Simulation summary

- wurtzite aluminium antimonide [P6₃mc, #186]: GW (G0W0@PBEsol) calculated band gap 1.56 eV; vs experimental value: AlSb (F-43m): band gap 1.63 eV (300 K, bulk)
- Si (elemental silicon): GFN1-xTB (tight binding) energy relative to the I-43m structure -121.9 meV/atom
- ordered W₀.₅Mo₀.₅S₂ [P-6m2, #187], at 4 GPa: rev-vdW-DF2 volume 16.8 Å³ per atom
- ordered Mo₀.₂₅W₀.₇₅Te₂ [Imm2, #44], -2.25% uniaxial strain along [001]: rev-vdW-DF2 longest distance from Te to its first shell of neighbours 2.737 Å, mean transverse strain 0.453 %
- tetragonal silver gallium disulfide: DFT (PBE) calculated smallest direct gap 0.929 eV; vs experimental value: band gap 2.55 eV (chalcopyrite)
- ordered AlP₀.₅As₀.₅ [Pmn2₁, #31], +1.6% biaxial strain in the (001) plane: DFT (PBEsol) longest distance from Al to its first shell of neighbours 2.478 Å, strain normal to the (001) plane -0.798 %
- Al₄Br₇ [R-3m, #166], on the lattice of In4Br7: DFT (LDA) calculated band gap 2.42 eV
- BN (boron nitride) [P-6m2, #187], started as WC type: PET-OMat-S (machine-learned potential) (remark: doubtful: it includes the strain energy of another functional's geometry) energy relative to the P-6m2 structure 2581 meV/atom
- wurtzite cadmium monoxide [P6₃mc, #186]: DFT (LDA) lowest optical phonon at the zone centre (negative if imaginary) 52.12 cm⁻¹
- NaCl-type potassium iodide: DFT (PBE) (remark: without LO-TO splitting) highest zone-center phonon 88 cm⁻¹; vs experimental value: KI (Fm-3m): highest zone-centre phonon 101 cm⁻¹ (film, far-infrared transmission)
- CdMgZn2Se4 [P-42m], +2.4% biaxial strain in the (110) plane, other dimensions held: DFT (PBE) (remark: doubtful) mean electronic relative permittivity 6.864, long-wavelength refractive index (mean over directions) 2.620
- NiZn [R-3m], on the lattice of CuZn: vdW-DF-cx magnetic moment 0.00 μB per atom
- Fe (elemental iron) [Im-3m, #229]: DFT (PBEsol) volume 10.8 Å³ per atom; vs experimental value: volume 11.70 Å³/atom (8 K, diffraction)
- BaNi2P2 [I4/mmm], +2% biaxial strain in the (001) plane: DFT (PBE) density of states within about 0.2 eV of the Fermi level 0.719 states/eV per atom, energy relative to the unstrained cell 4.856 meV/atom, mean in-plane stress, positive in tension 2.162 GPa
- cubic ZrO2 [Fm-3m]: PBE+SOC calculated band gap 3.40 eV; vs experimental value: band gap 5.8 eV (cubic fluorite, indirect)
- ordered TiSi₀.₅Ge₀.₅ [Pmmm, #47], at 5 GPa: DFT (r2SCAN) density of states within about 0.2 eV of the Fermi level 0.515 states/eV per atom